Heusler SmAg2In: calculated and measured properties

Volume
- calculated, r²SCAN: 21.69 Å³/atom
- expt.: 21.45 Å³/atom (diffraction)